Volume: calculated and measured

UCoGa5 (P4/mmm): calculated: GGA-PBEsol 16.45 Å³/atom; r²SCAN 17.15 Å³/atom; DFT-LDA 15.99 Å³/atom | experiment: 17.24 Å³/atom (diffraction); 17.21 Å³/atom (diffraction)
cotunnite-type SrH2 (Pnma): calculated: PBE0 14.81 Å³/atom; r²SCAN 14.84 Å³/atom; GGA-PBEsol 14.26 Å³/atom | experiment: 14.93 Å³/atom (293 K, diffraction)
Cs3Cu20Te13 (Fm-3): calculated: r²SCAN 22.64 Å³/atom | experiment: 22.31 Å³/atom (293 K, diffraction)
melilite-type Dy2Be2GeO7: calculated: r²SCAN 10.85 Å³/atom | experiment: 11.06 Å³/atom (diffraction)